Calculated properties

cubic Laves phase HfZn₂ by r²SCAN+D3 -> volume 16 Å3/atom; vs experiment: volume = 16.34 Å³/atom (diffraction)
HoAu3 (Pmmn) by BLYP -> volume 22 Å3/atom; vs experiment: volume = 19.13 Å³/atom (diffraction)
skutterudite LaRu₄Sb₁₂ by r2SCAN meta-GGA -> volume 24 Å3/atom
ZrSeS (P3m1) by r²SCAN0 -> volume 25 Å3/atom